Simulation summary

ordered Si₀.₅Sn₀.₅ (space group P6₃/mmc, No. 194), (0001) slab, 13.8 Å film with H-terminated surfaces / DFT (PBEsol) / calculated band gap 0.44 eV
TiNb₂CN₂ (space group P3̄m1, No. 164), (101̄0) slab, film thickness 8.1 Å / DFT-LDA / calculated band gap 0.00 eV
ZrPtGe (space group F4̄3m, No. 216), (110) slab, film thickness 8.7 Å / r2SCAN meta-GGA (remark: doubtful: the gap is so narrow that the bands may be crossed or inverted) / calculated band gap 0.11 eV
InS (space group P6₃/mmc, No. 194) / HSE06@PBE / calculated band gap 1.55 eV; vs experimental value: InS (Pnnm): band gap = 1.9 eV (single crystal, 300 K, optical measurements)
ordered Ga₀.₇₅In₀.₂₅N (space group Cm, No. 8), (010) slab, film thickness 5.0 Å / HSE06@PBE / calculated band gap 1.83 eV; vs experimental value: Ga0.75In0.25N (alloy, P63mc): band gap = 2.55 eV (film, 105 nm, 295 K, optical transmission)
Nb₂CN (space group R3̄m, No. 166), (112̄0) slab, film thickness 9.4 Å / DFT (PBE) / calculated band gap 0.00 eV
In₂Ga₂As₃P (space group Cm, No. 8) / DFT (PBEsol) / calculated band gap 0.00 eV
ZnO (space group F4̄3m, No. 216), (110) slab, film thickness 9.8 Å / RPBE / calculated band gap 1.20 eV; vs experimental value: bulk ZnO (zinc blende, F-43m): band gap = 3.27 eV
Ta₂O₅ (space group Pmmn, No. 59), (010) slab, film thickness 6.5 Å / HSE06@PBE / calculated band gap 3.78 eV; vs experimental value: bulk Ta2O5 (phase not stated): band gap = 4.2 eV (300 K)
TiS, slab cut parallel to the (112̄0) plane, approximately 8 Å thick, with Se on the outermost S sites / DFT-LDA / calculated band gap 0.00 eV
ordered Mg₀.₅Zn₀.₅Cl₂ (space group C2/m, No. 12), freestanding sheet, 4 ML / WC / calculated band gap 4.32 eV
Mg₃TeSe₂ (space group Cmc2₁, No. 36) / DFT-LDA / calculated band gap 2.22 eV
ordered W₀.₅Mo₀.₅Se₂ (space group Pmma, No. 51) / PBE+D3(BJ) / calculated band gap 0.76 eV; vs experimental value: W0.5Mo0.5Se2 (monolayer, P63/mmc): optical gap = 1.65 eV (monolayer, 12 K, photoluminescence)
tetragonal ZrO₂, (100) slab, film thickness 9.0 Å / DFT (PBE) / calculated band gap 3.05 eV; vs experimental value: bulk ZrO2 (tetragonal, P42/nmc): band gap = 5.8 eV
1T-HfSe₂ (space group P3̄m1, No. 164), freestanding sheet, 1L nanosheet / LDA (VWN) / calculated band gap 0.39 eV; vs experimental value: bulk HfSe2 (P-3m1): band gap = 1.1 eV
GaTe (space group R3m, No. 160) / PBE+D3(BJ) (remark: doubtful: the gap is so narrow that the bands may be crossed or inverted) / calculated band gap 0.09 eV; vs experimental value: GaTe (monoclinic, C2/m): band gap = 1.7 eV
ordered GeS₀.₂Te₀.₈ (space group Cm, No. 8), (010) slab, film thickness 4.1 Å / DFT (PBE) / calculated band gap 0.55 eV
In3Al2GaP3As3 (space group Cm), (010) surface, 12.3 Å film / revPBE / calculated band gap 1.22 eV
WIrRu₂O₈ (space group P2/m, No. 10) / DFT (PBE) / calculated band gap 0.00 eV
LuScGeSiO₇ (space group P1, No. 1) / DFT (PBEsol) / calculated band gap 4.48 eV
Mg₂InGa₃O₈ (space group R3̄m, No. 166) / PW91 / calculated band gap 2.38 eV
Cs₂HF (space group R3̄m, No. 166), (112̄0) slab, film thickness 4.3 Å / HSE06@PBE / calculated band gap 3.21 eV
Ba₂AgSb (space group Fm3̄m, No. 225) / DFT-LDA (remark: doubtful: the gap is so narrow that the bands may be crossed or inverted) / calculated band gap 0.08 eV
ZrGe (space group P6₃/mmc, No. 194) / DFT-LDA / calculated band gap 0.00 eV; vs experimental value: ZrGe (Pnma): band gap = 0 eV (metallic, no gap)